First-principles data

We ran DFT-PBE on SnGeSi2O8 (C2, monoclinic) and found that its volume is 16.2 Å³ per atom.
We ran DFT (LDA) on Pb4SnS3Te2 (I4mm, tetragonal) (+1% uniaxial strain along [110]) and found that its volume is 28.1 Å³ per atom.
We ran DFT-PBE on HoV9Ge4 (I4/mcm) and found that its volume is 15.7 Å³ per atom.
When Zr3Si3N8 (P-6, hexagonal) (-1.6% biaxial strain in the (0001) plane) is calculated with DFT-PBE, the volume is 13.5 Å³ per atom.
We ran SevenNet-0 (machine-learned potential) on LuBiAl2O6 (P4/mmm) and found that its volume is 10.4 Å³ per atom.
When Ge2Si (I-4m2, tetragonal) is calculated with GFN1-xTB (tight binding), the volume is 23.5 Å³ per atom.
We ran MS2 on B2 ScAl (Pm-3m) and found that its volume is 18.8 Å³ per atom.
When Cu2ZnSnO4 (P-3m1, trigonal) is calculated with SevenNet-l3i5 (machine-learned potential), the volume is 13.7 Å³ per atom.
When HfWN2 (P-6m2) (+3% uniaxial strain along [1-100]) is calculated with DFT-r2SCAN, the volume is 11.1 Å³ per atom.
When HfSeTe (P3m1, trigonal) is calculated with PBE+D3(BJ), the volume is 26.5 Å³ per atom.
We ran MACE-MPA-0 (machine-learned potential) on titanium mononitride (P63/mmc, hexagonal) and found that its volume is 9.8 Å³ per atom. When TiN (Fm-3m) is measured, the volume is 9.49 Å³/atom (diffraction).
When trimanganese silicide (Fm-3m, cubic) is calculated with PET-OMat-S (machine-learned potential), the volume is 11.1 Å³ per atom. In the lab, it shows a volume of 11.67 Å³/atom (diffraction).
We ran DFT-PBE on SnSi6C7 (R3m, rhombohedral) (+1% biaxial strain in the (11-20) plane) and found that its volume is 11.5 Å³ per atom.
We ran SevenNet-0 (machine-learned potential) on ThCr2Si2-type LaCo2P2 (I4/mmm, tetragonal) and found that its volume is 16.0 Å³ per atom.
We ran DFT-r2SCAN on TaWAl6 (P4/mmm, tetragonal) and found that its volume is 15.3 Å³ per atom.
When Al2B3N4As (Cm, monoclinic) is calculated with PET-OMAD-S (machine-learned potential), the volume is 9.0 Å³ per atom.
When face-centered cubic metallic lead (at 1 GPa) is calculated with MEAM (force field), the volume is 29.7 Å³ per atom. In experiments on Pb (Fm-3m) at ambient pressure, the volume is 30.32 Å³/atom (diffraction).
We ran PBE+D3(BJ) on ordered W0.5Mo0.5S2 (Pm, monoclinic) and found that its volume is 17.6 Å³ per atom.
We ran PET-OMat-S (machine-learned potential) on Mn2Ni4InSb (R-3m, rhombohedral) (+0.5% biaxial strain in the (0001) plane) and found that its volume is 13.9 Å³ per atom.
We ran MACE-MPA-0 (machine-learned potential) on NbMn2 (P63/mmc, hexagonal) (-1.5% uniaxial strain along [11-20]) and found that its volume is 13.1 Å³ per atom.
We ran rVV10 on Ge2InGaTe5 (P3m1, trigonal) (at 3 GPa) and found that its volume is 27.7 Å³ per atom.
When YCuOS (Pmm2, orthorhombic) (+1.6% biaxial strain in the (001) plane) is calculated with MACE-MPA-0 (machine-learned potential), the volume is 17.5 Å³ per atom.
When Pb2Zn2SeSTe2 (P3m1, trigonal) is calculated with DFT-PBEsol, the volume is 31.9 Å³ per atom.
When LiFeF3 (Cmc21, orthorhombic) (-1.2% biaxial strain in the (001) plane) is calculated with DFT (LDA), the volume is 9.6 Å³ per atom.